Computed values

At the PBEsol+D3(BJ) level, the beta-CsBiS2 (001) surface (7.2 Å film) shows an electron affinity of 2.31 eV. According to HSEsol, the (11-20) surface of CdInSbS [R3m] (11.0 Å film) has an electron affinity of 3.90 eV. At the HSE level, a (110) slab of BaInTaO5 (about 11 Å thick (on the ordered crystal's own axes)) shows an electron affinity of 2.21 eV. At the r²SCAN+D3(BJ)-ATM level, the tetragonal YScN2 (110) surface [I4_1/amd] (9.9 Å film) shows an electron affinity of 2.12 eV. At the HSEsol level, the (001) surface of alpha-GaBr2 [Pnna] (15.0 Å film) shows an electron affinity of 3.24 eV. At the DFT-LDA level, the monoclinic Ba2Bi2S5 (100) surface [C2/m] (11.8 Å film) shows an electron affinity of 2.78 eV. According to HSE12s, the (11-20) surface of MnSb2O6 [P-31m] (5.2 Å film) (remark: doubtful: the cell's symmetry or starting geometry may have kept it from a lower structure) has an electron affinity of 5.64 eV. According to r²SCAN, the (010) surface of Ba2ThAg2Se5 [C2/m] (6.5 Å film) has an electron affinity of 3.14 eV. At the vdW-DF-cx level, the trigonal RbFeO6I (11-20) surface [P312] (5.0 Å film) shows an electron affinity of 5.86 eV. According to r²SCAN, the trigonal Cs3RbNa2As2 (11-20) surface [P3m1] (5.4 Å film) has an electron affinity of 1.62 eV. According to r²SCAN+D3(BJ)-ATM, a freestanding sheet of monoclinic ZrPtSSe3 [Pm] (3 layers) (remark: doubtful) has an electron affinity of 4.84 eV. At the HSE06+D3(BJ) level, a sheet of PtTeSe4 [C2/m] (1 layer) shows an electron affinity of 4.46 eV. In experiments on GeS (Pnma), the electron affinity is 4.11 eV (photoemission ionisation energy minus band gap). At the HSE level, a freestanding sheet of trigonal GeS [P3m1] (2 layers) (remark: doubtful) shows an electron affinity of 4.88 eV. At the r²SCAN level, the orthorhombic Gd2ZrO5 (001) surface [Cmcm] (5.4 Å film) shows an electron affinity of 1.26 eV. At the GGA-PBEsol level, the monoclinic RbSnCl3 (001) surface [P2_1/m] (7.8 Å film) shows an electron affinity of 2.07 eV. At the GGA-PBEsol level, the rhombohedral MgSnP (0001) surface [R-3m] (9.1 Å film) shows an electron affinity of 3.10 eV. At the HISS+SOC level, the orthorhombic ScAgSe2 (100) surface [P2_12_12_1] (7.9 Å film) shows an electron affinity of 3.55 eV. According to TM, the tetragonal Sn5SSe4 (100) surface [I4/mmm] (8.4 Å film) has an electron affinity of 3.82 eV. At the r²SCAN level, the tetragonal In2AlAsSb2 (100) surface [I-4m2] (4.4 Å film) shows an electron affinity of 3.85 eV. According to HSE06+D3, a freestanding sheet of monoclinic SnPtO4 [C2/m] (3 layers) has an electron affinity of 4.79 eV. According to BEEF-vdW, the orthorhombic NiSiSe (010) surface [Pca2_1] (11.4 Å film) has an electron affinity of 5.30 eV. According to r²SCAN+rVV10, the (11-20) surface of YScCSe [R3m] (7.1 Å film) has an electron affinity of 2.65 eV. According to HSE, the triclinic NaIBr3 (100) surface [P-1] (11.1 Å film) has an electron affinity of 4.64 eV. At the HISS level, the orthorhombic Mg2GeO4 (010) surface [Pbam] (9.0 Å film) shows an electron affinity of 2.22 eV. At the GGA-PBEsol level, the double perovskite La2ZnIrO6 (010) surface (5.7 Å film) shows an electron affinity of 4.25 eV. According to HSE, the trigonal Tl2CrF6 (11-20) surface [P-3m1] (8.7 Å film) has an electron affinity of 5.84 eV. At the DFT-LDA level, a neutral vacant Br site (next to 1 Ca and 2 Pb) in a sheet of Ca2PbBr6 (27-atom cell) (remark: doubtful) shows an electron affinity of 4.79 eV. At the HSEsol level, the rhombohedral CsLaTe2 (11-20) surface [R-3m] (14.1 Å film) shows an electron affinity of 2.49 eV. At the GGA-PBEsol level, the monoclinic BaCuBiSe3 (010) surface [P2_1/m] (6.2 Å film) shows an electron affinity of 3.38 eV. According to WC, the (11-20) surface of TiSiC2 [P3m1] (8.1 Å film) has an electron affinity of 3.11 eV. At the HISS level, the monoclinic HgZnSe2 (010) surface [Cm] (6.2 Å film) shows an electron affinity of 3.98 eV. At the GGA-PBEsol level, the orthorhombic SnGe2 (110) surface [Imma] (9.9 Å film, hydrogen-capped) shows an electron affinity of 3.65 eV.